Computed values

According to GLLB-SC, TiSiC2 (space group P3m1) (-2% uniaxial strain along [0001]) has a conduction-band effective mass of 0.33 m₀.
Experiment gives TiCu (P4/mmm) a volume of 14.08 Å³/atom (diffraction). At the PBEsol level, orthorhombic intermetallic TiCu (space group Pmma) shows a mean atomic volume of 13.7 Å^3/atom.